When cubic CaTiO3 [Pm-3m] (started as Cmmm) is calculated with r2SCAN, the mean atomic volume is 11.5 Å3/atom. Measurements on CaTiO3 (Pnma) find a volume of 11.18 Å³/atom (diffraction).

We ran rSCAN on merenskyite (palladium ditelluride) and found that its mean atomic volume is 25.2 Å3/atom. Experiment gives PdTe2 (P-3m1) a volume of 23.90 Å³/atom (113 K, diffraction).

When Ge$_{2}$N$_{2}$O [Cmc2$_{1}$] is calculated with PET-OMat-S (machine-learned potential), the mean atomic volume is 14.3 Å3/atom. When it is measured, the volume is 13.68 Å³/atom (diffraction).

When BaCuP [P6$_{3}$/mmc] (under 1 GPa pressure) is calculated with r2SCAN, the mean atomic volume is 23.0 Å3/atom.

When Y$_{3}$Pt$_{2}$Ga$_{9}$ [Immm] ((100)-plane biaxial strain: -0.5%) is calculated with PET-MAD-S 1.6 (machine-learned potential), the mean atomic volume is 18.0 Å3/atom.

When AsSb3Se3Te3 [Cm] is calculated with PBE+D3(BJ), the mean atomic volume is 27.6 Å3/atom.

When Fe$_{6}$PtPd$_{5}$ [P4/mmm] (-2.4% [100] uniaxial strain) is calculated with MACE-MPA-0 (machine-learned potential), the mean atomic volume is 13.9 Å3/atom.

We ran SevenNet-0+D3(BJ) (machine-learned potential) on Sc2GeSiO7 [C2/m] (C2/m order with 0% unlike pairs) and found that its mean atomic volume is 12.1 Å3/atom.

We ran r2SCAN on palladium oxide [Fm$\bar{3}$m] and found that its mean atomic volume is 11.3 Å3/atom. Experiment gives PdO (P42/mmc) a volume of 12.23 Å³/atom (diffraction).

When Na2O [Pn-3m] is calculated with PBE+D3, the mean atomic volume is 21.1 Å3/atom. In experiments on Na2O (Fm-3m), the volume is 14.25 Å³/atom (diffraction).

We ran PBEsol on Sn$_{2}$HfGeP$_{4}$ [Cm] and found that its mean atomic volume is 25.4 Å3/atom.

We ran MACE-MPA-0 (machine-learned potential) on HfTaSi [Ima2] and found that its mean atomic volume is 17.4 Å3/atom.

We ran PBEsol on Nb6AlSb [Pm-3] (+1.5% uniaxial strain along [111]) and found that its mean atomic volume is 17.9 Å3/atom.

When TiHf$_{2}$Si$_{6}$ [C222] is calculated with PBE, the mean atomic volume is 15.5 Å3/atom.

When WVMo$_{2}$O$_{8}$ [Pmmm] is calculated with SevenNet-0 (machine-learned potential) (remark: doubtful: it relaxed to a cell whose proportions differ from the given one's by over 8%), the mean atomic volume is 11.9 Å3/atom.

We ran r2SCAN on B2 PdIn and found that its mean atomic volume is 17.4 Å3/atom.

We ran PET-OMat-S (machine-learned potential) on Ta$_{3}$MoO$_{6}$ [R3] and found that its mean atomic volume is 11.7 Å3/atom.

When 8H-zinc sulfide [P6$_{3}$mc] (-1% [0001] uniaxial strain) is calculated with Stillinger-Weber (force field), the mean atomic volume is 19.7 Å3/atom. In the lab, unstrained ZnS (8-layer polytype, P63mc) shows a volume of 19.71 Å³/atom (diffraction).

When In2PSb [R3m] is calculated with SevenNet-l3i5 (machine-learned potential), the mean atomic volume is 31.6 Å3/atom.

When BaLaGaO$_{4}$ [I4mm] (+1.5% [001] uniaxial strain) is calculated with MACE-MPA-0+D3(BJ) (machine-learned potential), the mean atomic volume is 14.3 Å3/atom. Experimentally, unstrained BaLaGaO4 (P212121) has a volume of 15.42 Å³/atom (diffraction).

We ran PBEsol on orthorhombic TiNiSi [Pnma] (+1% biaxial strain in the (001) plane) and found that its mean atomic volume is 13.0 Å3/atom. When unstrained TiNiSi (Pnma) is measured, the volume is 13.19 Å³/atom (diffraction).

When Ta$_{3}$CrN$_{4}$ [C2/m] (under 10 GPa pressure) is calculated with PBEsol, the mean atomic volume is 9.7 Å3/atom.

When In$_{3}$BSb$_{4}$ [Pm] is calculated with PBE, the mean atomic volume is 31.2 Å3/atom.

We ran PBE on ThCr2Si2-type BaNi$_{2}$As$_{2}$ and found that its mean atomic volume is 20.4 Å3/atom.